First-principles data

compound, symmetry, case, observed, functional, cell volume per atom [Å3/atom]
Zr3SnO8, P-43m, -, -, HSE12s+SOC, 11.0
alpha-V2O5, Pmmn, "biaxial ε_∥ = -0.5%, (001) plane", unstrained V2O5 (Pmmn): volume 12.91 Å³/atom (diffraction), PBEsol, 12.8
CsBiSeTe, R3m, -, -, PBEsol, 36.3
Mg2PbSiSb4, I-4, "biaxial ε_∥ = -1.6%, (001) plane", -, PET-MAD-S 1.6+D3(BJ) (machine-learned potential), 32.2